Hf9Ni11 (I4/m): calculated and measured properties

Lattice constant a. Calculations give 9.811 Å with DFT (r2SCAN). Experiment gives 9.801 Å (polycrystal, powder XRD) and 9.79 Å (XRD).

Lattice constant c. Calculations give 6.383 Å with DFT (r2SCAN). Experiment gives 6.532 Å (polycrystal, powder XRD) and 6.53 Å (XRD).